crystal	space group	case	functional	theoretical bandgap energy [eV]	experiment
Mg₃Nb₆O₁₁	P3̄m1, #164	+0.75% equibiaxial strain in (101̄0)	r²SCAN	0.4	-
C14H12F4Br2N2	P21/c	-	LDA	3.3	-
β-Ga2Se3	Cc	+1% uniaxial strain along [010]	r²SCAN	1.6	unstrained Ga2Se3 (β, Cc): band gap 1.98 eV (300 K, indirect, optical absorption)
Pb3Te2Br2	C2/m	+0.75% biaxial strain in the (001) plane	GGA-PBEsol	1.0	-
TiMo₃	Fm3̄m, #225	+3% equibiaxial strain in (111)	LDA	0.0	-
Ag₄Co₃IrTe₈	R3̄m, #166	-3% equibiaxial strain in (0001)	r2SCAN+SOC	0.0	-
C₆H₄ClNO	P2₁, #4	under biaxial strain of +2% in the (100) plane, other dimensions fixed	r2SCAN+D4	0.9	-
IrPtAg2Al4	P4mm	+3% uniaxial strain along [100]	MS-PBEl	0.0	-
MgZn2O3	P3m1	-	LDA (VWN)	1.3	MgZn2O3 (alloy, P63mc): band gap 3.99 eV (film, optical transmission)
GaGeTe₃	P3̄1m, #162	-	N12-SX	0.6	-
calcium metavanadate	P3̄1m, #162	in the unit cell of SrV₂O₆	r²SCAN	2.0	-
Li₉Zn₂	C2/m, #12	-	HSE	0.0	-
La₂Fe₁₇	R3̄m, #166	-	r²SCAN	0.0	-
TaCo₂	Fd3̄m, #227	-0.75% equibiaxial strain in (001)	HSE	0.0	-
CdSiAsP	I2₁2₁2₁, #24	-	revM06	3.1	-
TaPtSe₂Te₂	P3̄m1, #164	-	LDA (VWN)	0.0	-